{"formula": "Ti2ZrNbO8", "sg": "C222", "xc": "SevenNet-l3i5 (machine-learned potential)", "atomic volume [A^3/atom]": 13.1}
{"formula": "zinc-blende BP", "sg": "F-43m", "xc": "GGA-PBE", "atomic volume [A^3/atom]": 11.7, "measured": "volume 11.68 Å³/atom (diffraction)"}
{"formula": "NiPd3Ge2Si2", "sg": "Pm", "xc": "PET-OMat-S (machine-learned potential)", "atomic volume [A^3/atom]": 15.2}
{"formula": "B4Sb3As", "sg": "P-43m", "xc": "PET-OMAD-S (machine-learned potential)", "atomic volume [A^3/atom]": 16.7}
{"formula": "Se3S", "sg": "Im-3m", "xc": "LDA", "atomic volume [A^3/atom]": 19.9}
{"formula": "SnPb2SeTe2", "sg": "P-3m1", "xc": "MACE-MPA-0 (machine-learned potential)", "atomic volume [A^3/atom]": 32.8}
{"formula": "ScGeSbTeSe3", "sg": "Pm", "xc": "rev-vdW-DF2", "atomic volume [A^3/atom]": 26.2}
{"formula": "Mg3HgZn4S8", "sg": "R3m", "xc": "r²SCAN", "atomic volume [A^3/atom]": 21.4}
{"formula": "MgZnO2", "sg": "P4/mmm", "xc": "GGA-PBE", "atomic volume [A^3/atom]": 9.9}
{"formula": "Ga8AlInAs10", "sg": "P-4", "xc": "GFN1-xTB (tight binding)", "atomic volume [A^3/atom]": 23.9}
{"formula": "YSc2N3", "sg": "I4/mmm", "xc": "SevenNet-l3i5 (machine-learned potential)", "atomic volume [A^3/atom]": 12.7}
{"formula": "Ta4As3P", "sg": "C2", "xc": "GGA-PBE", "atomic volume [A^3/atom]": 17.2}
{"formula": "rutile HfO2", "xc": "r²SCAN", "atomic volume [A^3/atom]": 12.6, "measured": "HfO2 (P21/c): volume 11.53 Å³/atom (diffraction)"}
{"formula": "ZnTe", "sg": "F-43m", "xc": "GGA-PBEsol", "atomic volume [A^3/atom]": 27.9, "measured": "volume 28.08 Å³/atom (diffraction)"}
{"formula": "ZnAgZr4", "sg": "Cmmm", "xc": "GGA-PBE", "atomic volume [A^3/atom]": 21.1}
{"formula": "Cd2SSe", "sg": "P4/mmm", "xc": "GGA-PBEsol", "atomic volume [A^3/atom]": 21.1}
{"formula": "Sc2InAlN4", "sg": "R-3m", "xc": "r²SCAN", "atomic volume [A^3/atom]": 10.9}
{"formula": "Te", "sg": "C2", "xc": "GGA-PBE", "atomic volume [A^3/atom]": 35.1, "measured": "Te (P3121): volume 33.99 Å³/atom (diffraction)"}
{"formula": "Hf2ZrC3", "sg": "Immm", "xc": "PET-MAD-S 1.6 (machine-learned potential)", "atomic volume [A^3/atom]": 12.7}
{"formula": "Hf3ZrCN", "sg": "Amm2", "xc": "PET-OMat-S (machine-learned potential)", "atomic volume [A^3/atom]": 16.1}
{"formula": "In4Ga4As7P", "sg": "Pm", "xc": "GGA-PBE", "atomic volume [A^3/atom]": 26.1}
{"formula": "In2Ga3AlAs3P3", "sg": "P1", "xc": "LDA", "atomic volume [A^3/atom]": 22.6}
{"formula": "In2Ga3AlAs5P", "sg": "Cm", "xc": "GGA-PBEsol", "atomic volume [A^3/atom]": 24.0}
{"formula": "alpha-cristobalite-like CO2", "xc": "WC", "atomic volume [A^3/atom]": 7.5, "measured": "CO2 (Pa-3): volume 14.82 Å³/atom (150 K, diffraction)"}